Computed values

compound & symmetry & system & method & remark & result & measured \\
\hline
Ge2PbC3 & P3m1, No. 156 & -2.25% uniaxial strain along [0001] & DFT-PBEsol & - & average DOS within approximately ±0.2 eV of the Fermi level 0.135 states/eV per atom; elastic strain energy 6.237 meV per atom; longitudinal stress in uniaxial tension (+) or compression (−) -6.060 GPa & - \\
CdZnTe2 & P-4m2, No. 115 & +2.4% biaxial strain in the (110) plane & bond-order (force field) & - & lowest zone-center optical phonon frequency (negative if imaginary) 83.23 cm^-1 & - \\
GaAl3S4 & I-42m, No. 121 & at 7.5 GPa & rev-vdW-DF2 & - & V/N 17.8 Å^3/atom & - \\
C15 YRh2 & - & - & rev-vdW-DF2 & doubtful: the k-mesh, or the interpolation on it, may be too coarse & average DOS within approximately ±0.2 eV of the Fermi level 0.548 states/eV per atom & - \\
rock-salt ZrN & Fm-3m & - & revTPSS & - & average DOS within approximately ±0.2 eV of the Fermi level 0.333 states/eV per atom; mean Fermi speed 10.22 10⁵ m/s; shear modulus (VRH average) 154.4 GPa; isotropic Young's modulus in the Voigt–Reuss–Hill (VRH) scheme 386.9 GPa; elastic constant C11 575.2 GPa; elastic constant C12 103.3 GPa & shear modulus = 153 GPa (rock salt, average shear modulus), Young's modulus = 510 GPa (fcc), C11 = 471 GPa (rock salt), C12 = 88 GPa (rock salt) \\
LiRh2As & Fm-3m, No. 225 & at 6 GPa & DFT-PBEsol & - & theoretical E_g 0.00 eV & - \\
Ca3BN3 & P4/mmm, No. 123 & +0.75% uniaxial strain along [100] & DFT-PBEsol & - & V/N 14.4 Å^3/atom & unstrained Ca3BN3 (P4/mmm): volume = 14.78 Å³/atom (diffraction) \\
TaNb & Cmmm, No. 65 & - & DFT (LDA) & - & V/N 17.2 Å^3/atom & - \\
WMoS4 & - & 2D sheet, -2% uniaxial strain in its plane, at right angles to a shortest lattice vector & DFT-PBEsol & - & harmonic mean of the directional hole effective masses 0.501 m₀; elastic strain energy 5.700 meV per atom; 2D uniaxial stress σ (positive in tension) -3.039 N/m & - \\
Ba3Zr2TiO9 & P4/mmm, No. 123 & +1% uniaxial strain along [110], other dimensions held & DFT-PBEsol & - & elastic strain energy 1.209 meV per atom; longitudinal stress in uniaxial tension (+) or compression (−) 2.917 GPa & - \\
KTaO3 & Pm-3m & started as R3c & DFT-r2SCAN & - & ρ_calc 6.975 g/cm³; average nearest-neighbor distance 2.164 Å; length of lattice vector a 3.996 Å; smallest separation between any tantalum atom and another atom 1.998 Å & density = 7.012 g/cm³ (cubic perovskite), a = 3.989 Å (cubic perovskite) \\
InSbSe3 & R3m & +0.75% biaxial strain in the (0001) plane & r2SCAN+D3(BJ) & - & V/N 26.4 Å^3/atom & - \\